Calculations on TcHICl6 in P1 with r2SCAN+rVV10 yield a magnitude of the H quadrupole coupling constant of 0.072 MHz, a H NQR frequency ν_NQR (highest line) of 0.057 MHz, an electric field gradient V_zz at I of 189 ×10²¹ V/m², a η_Q(I) of 0.01, a magnitude of the I quadrupole coupling constant of 3142 MHz and an I NQR frequency ν_NQR (highest line) of 943 MHz.
With HSE06, we obtain for Sr2YTaO6 in I4/m a computed band gap of 5.46 eV. When Sr2YTaO6 (P21/c) is measured, the band gap is 4.7 eV (powder, diffuse reflectance).
Calculations on K3Ba2PaO6 in C2/m with r2SCAN yield a mean atoms-in-molecules (AIM) basin volume for K of 20.8 Å3, a mean atoms-in-molecules (AIM) basin volume for Ba of 25.1 Å3, a mean atoms-in-molecules (AIM) basin volume for Pa of 16.1 Å3 and a mean atoms-in-molecules (AIM) basin volume for O of 17.6 Å3.
With r2SCAN, we obtain for LiCu2AsSe4 in I-42m an electron effective mass m_n* (density of states) of 0.22 m_0, a N_C (300 K) of 2.7e+18 per cm³, an energy separation to the next conduction band of 1.42 eV, a hole effective mass of 0.65 m_0, a density-of-states mass m_d* for holes of 1.4 m_0 and an effective density of states in the valence band at 300 K of 4.2e+19 per cm³.
Calculations on Na(N2H4)2(BH4) in Cc with HSE06 yield a computed band gap of 6.78 eV.
With r2SCAN, we obtain for AgBiIn4S8 in R3m a C11 of 98.7 GPa, a C12 of 52.5 GPa, a C13 of 49.6 GPa, a C33 of 103 GPa, a C44 of 17.6 GPa and a C14 of 9.0 GPa.
Calculations on Bi14CrO24 in P1 with r2SCAN yield an electron effective mass m_n* (density of states) of 17 m_0, a N_C (300 K) of 1.8e+21 per cm³, an energy separation to the next conduction band of 0.01 eV, a hole effective mass of 6.5 m_0, a density-of-states mass m_d* for holes of 8.3 m_0 and an effective density of states in the valence band at 300 K of 6e+20 per cm³.
Calculations on K3Bi2PuSe6 in C2/m with r2SCAN+rVV10 yield an absolute local spin moment on Pu including SOC of 4.66 μ_B and a total m_s (with SOC) of 4.85 μB per formula unit.
Calculations on Ba2InReO6 in Fm-3m with r2SCAN yield a magnetic moment of 0.20 μB/atom.
Calculations on Ba3YMg4 in P4/mmm with r2SCAN yield a Ba 5p PDOS per atom integrated over occupied states of 6.0, an occupied Ba 5p band centre relative to E_F of -14.19 eV, an Y 4d PDOS per atom integrated over occupied states of 2.5 and an occupied Y 4d band centre relative to E_F of -0.98 eV.
With r2SCAN+rVV10, we obtain for Ba8Rh2Ir in C2/m a saturation magnetic polarisation J_s of 0.006 T and a spin polarisation at the Fermi level of -7 %.
Calculations on La4SiTe2S in P2/m with r2SCAN+rVV10 yield a maximum ρλ over the transport axes of 40.3 ×10⁻¹⁶ Ω m².
Calculations on AgRhS2 in P63/mmc with r2SCAN yield a distance to the convex hull of 0.0 meV atom⁻¹, a cohesive energy (E_coh) of 4.02 eV/atom and a calculated density of 5.91 g/cm³.
Calculations on Hg2O2HBr in Cmmm with r2SCAN with spin–orbit coupling yield a depth of the split-off band below the valence-band maximum of 0.46 eV, a spin-splitting energy ΔE (VB) of 0.00 meV, a valence-band spin-splitting strength α_v of 0.00 eV Å, a spin splitting of the conduction band of 0.00 meV and a coefficient α of the linear-in-k spin splitting in the conduction band of 0.00 eV Å.
With r2SCAN shifted to the HSE06 gap, we obtain for YbAl2S4 in Cccm a direct-transition absorption onset at α = 1 × 10⁴ cm⁻¹ of 3.32 eV, a computed optical absorption onset relative to E_g of 0.07 eV, a direct-transition absorption onset at α = 10 × 10⁴ cm⁻¹ of 3.68 eV, an α at 589 nm (direct transitions only) of 0.00 per μm and an ideal solar cell efficiency η (thickness L = 0.5 μm, direct absorption) of 2.0 %.
Calculations on ordered NbW1.5Mo0.5 in Imma with r2SCAN yield a reflectance at a wavelength of 450 nm of 55 %, a reflectance at a wavelength of 550 nm of 56 %, a reflectance at a wavelength of 633 nm of 60 % and a reflectance at a wavelength of 650 nm of 61 %.